First-principles data

high-temperature clinoenstatite (magnesium metasilicate) (space group C2/c), (001)-oriented surface, film thickness 9.9 Å
functional: HSE06@PBE
ionization potential: 7.55 eV

ZrO2 (space group P42/nmc), (100) surface, 9.0 Å film
functional: PBE0@PBE
ionization potential: 6.66 eV

Cu2Bi2Al2S3Cl8 (space group P63/m), sheet, 2 layers
functional: HSE
ionization potential: 6.99 eV

Sn2S3Se (space group Cm), sheet, 1 layer
functional: rev-vdW-DF2
remark: doubtful
ionization potential: 6.41 eV

rhombohedral Zn2PBr (space group R3m), 2D sheet, 2L
functional: PBE+D2
remark: doubtful
ionization potential: 4.13 eV

rhombohedral HgZnSeTe(11-20) slab (space group R3m), film thickness 8.8 Å
functional: PBE+D3(BJ)
ionization potential: 5.29 eV

rhombohedral MgCd2Zn2Te5(11-20) slab (space group R3m), film thickness 4.5 Å
functional: DFT-LDA
ionization potential: 5.67 eV

BiSbSe2Te (space group R-3m), sheet, 2 layers
functional: PBE+D3(BJ)
ionization potential: 5.42 eV

monoclinic Sb6Se2Te7 (space group C2/m), 2D sheet, 2L
functional: rev-vdW-DF2
ionization potential: 5.06 eV

orthorhombic antimony(III) selenide (Sb2Se3) (space group Pnma), 2D sheet, 2L
functional: PBE+D3(BJ)
ionization potential: 4.96 eV
expt.: Sb2Se3 (orthorhombic, Pbnm setting, Pnma): ionisation energy 5.13 eV ((100) face, XPS valence band edge and secondary electron cut-off)

trigonal CuInSSe(11-20) slab (space group P3m1), film thickness 8.0 Å
functional: GGA-PBE
ionization potential: 5.07 eV

wurtzite zinc(II) oxide(11-20) slab (space group P63mc), film thickness 6.6 Å
functional: HSE06@PBE
ionization potential: 7.62 eV
expt.: ZnO (P63mc): ionisation energy 7.82 eV (photothreshold)

rhombohedral Li2NbBiO6(11-20) slab (space group R-3), film thickness 7.9 Å
functional: GGA-PBE
ionization potential: 7.03 eV

SnSe2, sheet, under +1.5% of biaxial strain in its plane
functional: GGA-PBEsol
ionization potential: 6.12 eV

BiAsSeTe2, 2D sheet
functional: r²SCAN
remark: doubtful
ionization potential: 5.75 eV

B2NP (space group R3m), (11-20) surface, 5.8 Å film
functional: GGA-PBE
ionization potential: 5.16 eV

trigonal Ga3AsSb2(11-20) slab (space group P3m1), film thickness 6.4 Å
functional: GGA-PBE
ionization potential: 4.75 eV

rock-salt magnesia(001) slab, film thickness 8.5 Å
functional: GGA-PBE
ionization potential: 5.24 eV
expt.: MgO (Fm-3m): ionisation energy 6.7 eV (MIES)

rhombohedral magnesium peroxide (MgO2) (space group R-3m), (11-20)-oriented surface, film thickness 6.3 Å
functional: GGA-PBE
ionization potential: 4.74 eV

monoclinic Mg3ZnO4(010) slab (space group C2/m), film thickness 6.0 Å
functional: GGA-PBE
ionization potential: 4.86 eV

rhombohedral GaAl3O6(11-20) slab (space group R-3), film thickness 9.7 Å
functional: PBE0@PBE
ionization potential: 9.15 eV

trigonal MgCdSe2(11-20) slab (space group P3m1), film thickness 6.4 Å
functional: DFT-LDA
ionization potential: 6.18 eV

rock-salt rubidium fluoride(001) slab (space group Fm-3m), film thickness 11.2 Å
functional: PBEsol+D3(BJ)
ionization potential: 5.40 eV

monoclinic ScVAs2Br2 (space group Pm), 2D sheet, 1 monolayer
functional: rev-vdW-DF2
remark: doubtful
ionization potential: 5.68 eV

MgCdZn4O6 (space group Cm), (010) surface, 15.1 Å film
functional: GGA-PBE
ionization potential: 6.31 eV

3C-silicon carbide(110) slab, 18.6 Å layer with hydrogen surface passivation
functional: HSE
ionization potential: 5.69 eV

sinoite (disilicon dinitride oxide), (110)-oriented surface, film thickness 18.7 Å
functional: HSE06@PBE
ionization potential: 7.67 eV

rhombohedral MgZn4SSe4(11-20) slab (space group R3m), film thickness 4.0 Å
functional: HSE
ionization potential: 6.52 eV

HfZrSeS3O2, 2D sheet
functional: HSEsol
remark: doubtful
ionization potential: 5.89 eV

hexagonal gallium(II) sulfide (GaS) (space group P-6m2), 2D sheet, 1 monolayer
functional: r2SCAN+D3(BJ)
ionization potential: 6.46 eV
expt.: GaS (P63/mmc): ionisation energy 6.5 eV (ultraviolet photoemission in ultrahigh vacuum)

wurtzite cadmium(II) sulfide(11-20) slab, film thickness 6.2 Å
functional: PBE0@PBE
ionization potential: 7.11 eV
expt.: CdS (P63mc): ionisation energy 7.26 eV (photoemission)

orthorhombic KNa2AuO2(001) slab (space group Pnnm), film thickness 7.9 Å
functional: HSE06@PBE
ionization potential: 4.14 eV